Compound, Symmetry, Case, experiment, Method, Remark, E_vac − E_F [eV]
orthorhombic NiGe, Pnma, "(100) surface, 8.0 Å film", -, PW91, -, 4.67
IrNi2Au, Pmmm, "(110) surface, 6.5 Å film", -, PBEsol, -, 5.34
CoB, Pnma, "(001) surface, 7.8 Å film", -, RPBE, -, 4.68
NiPtCoMn, -, "(110)-cut slab, approximately 8 Å thick, indexed in the ordered unit cell, with Cu on the outermost Mn sites", -, r2SCAN, -, 4.92
Cd3Sc (0001), "P6_3/mmc, no. 194", 7.2 Å thick, -, PBEsol, doubtful, 4.06
PbO-type FeTe, -, "freestanding sheet, 4-layer-thick film", "FeTe (P4/nmm): work function 4.43 eV (film, 10 layers, (001) face, UPS)", PBEsol, -, 4.31
FeB-type NiY (010), -, 4.1 Å thick, -, PBEsol, doubtful, 3.22
NbHfN2 (11-20), "P-3m1, no. 164", 6.0 Å thick, -, r2SCAN, -, 4.07
In2AgKSe2 (11-20), "P-3m1, no. 164", 6.1 Å thick, -, PBE, doubtful, 4.30
Ni2YSi2 (100), "I4/mmm, no. 139", 7.9 Å thick, -, PBEsol, -, 4.24
NiPdGe2 (100), "Pmn2_1, no. 31", 5.4 Å thick, -, r2SCAN, -, 4.45
SnNi2Sc2 (100), "P4/mbm, no. 127", 3.6 Å thick, -, r2SCAN, -, 3.29
CoAg2Cu, P4mm, "(110) surface, 7.7 Å film", -, PBEsol, -, 4.49
L12 Ag3Mg (111), "Pm-3m, no. 221", 9.4 Å thick, -, LDA, doubtful, 4.66
TaZr2C3 (10-10), "P-3m1, no. 164", 5.6 Å thick, -, r2SCAN, -, 3.50
In, -, "(001)-cut slab, ca. 7 Å thick", -, PBEsol, -, 4.20